compound & space group & theory & remark & formation enthalpy [eV atom⁻¹] & lab value \\
\hline
Hg3Se2Br2 & C2/m & r2SCAN+rVV10 & - & -0.44 & - \\
NaAsS$_{2}$ & P2$_{1}$/c, monoclinic & DFT-HSE06 & - & -0.66 & - \\
MoI$_{2}$ & Cmce, orthorhombic & PET-OMat (a learned potential that was trained on PBE), at its own relaxed structure and not DFT's & - & -0.40 & formation enthalpy = -105 kJ/mol \\
AlGdO$_{3}$ perovskite & - & optB88-vdW & - & -3.60 & formation enthalpy = -1785 kJ/mol (perovskite, 298 K) \\
orthorhombic PbSrO$_{3}$ & Pnma, orthorhombic & HSE06+D3 & - & -1.84 & formation enthalpy = -1.968 eV/atom (powder, 298.15 K, isoperibol solution calorimetry in 6M HCl) \\
LuNaS$_{2}$ & R$\bar{3}$m, rhombohedral & RPBE & - & -1.77 & - \\
tetragonal KBH$_{4}$ & - & DFT-r2SCAN & - & -0.46 & KBH4 (Fm-3m): formation enthalpy = -220 kJ/mol \\
Mg3(BO3)2 & Pnnm & BLYP & - & -2.81 & - \\
rock-salt CaTe & Fm-3m & PBE+D3 & - & -1.70 & formation enthalpy = -272.1 kJ/mol \\
orthorhombic VCuLiO$_{4}$ & - & BLYP & it relaxed far from the starting structure & -1.97 & - \\
orthorhombic PbCsBr$_{3}$ & - & BLYP & - & -1.40 & - \\
Ta$_{2}$K$_{3}$AsS$_{11}$ & Cc, monoclinic & r2SCAN+D3 & - & -0.99 & - \\
AgHf & P4/nmm, tetragonal & MS2 & - & -0.14 & - \\
pyrite-type NiSe$_{2}$ & Pa$\bar{3}$, cubic & DFT-r2SCAN & - & -0.33 & formation enthalpy = -108.9 kJ/mol (298 K, quoted from Gmelin's Handbook of Inorganic Chemistry) \\
WNiBa$_{2}$O$_{6}$ & Fm$\bar{3}$m, cubic & revPBE+D3 & - & -2.28 & - \\
SnNbNi$_{2}$ & Fm$\bar{3}$m, cubic & vdW-DF3-opt2 & - & -0.22 & - \\
Bi2MnTe4 & R-3m & r2SCAN+D4 & - & -0.35 & - \\
C15 V$_{2}$Hf & Fd$\bar{3}$m, cubic & DFT (LDA) & - & 0.03 & - \\
SbF$_{3}$ & Ama2, orthorhombic & r2SCANh & - & -2.50 & formation enthalpy = -915.9 kJ/mol (298 K) \\
CsCl-type CsBr & Pm$\bar{3}$m, cubic & r2SCAN+rVV10 & - & -2.06 & formation enthalpy = -405.8 kJ/mol (298.15 K, evaluated thermochemical data) \\
B-type Sm$_{2}$O$_{3}$ & - & revTPSS & - & -3.42 & formation enthalpy = -433.9 kcal/mol, or -3.763 eV/atom (monoclinic, 298.15 K) \\
GaPd$_{2}$ & Pnma, orthorhombic & RPBE & - & -0.61 & formation enthalpy = -193 kJ/mol (give or take 0.021, by high-temperature direct synthesis calorimetry) \\
Sn$_{3}$HgCs$_{2}$S$_{8}$ & P2$_{1}$2$_{1}$2$_{1}$, orthorhombic & r2SCAN+D3 & - & -0.75 & - \\
UAl3 & Pm-3m & PET-OMat (a learned potential that was trained on PBE), at its own relaxed structure and not DFT's & - & -0.14 & formation enthalpy = -0.2734 eV/atom (cubic, 298 K) \\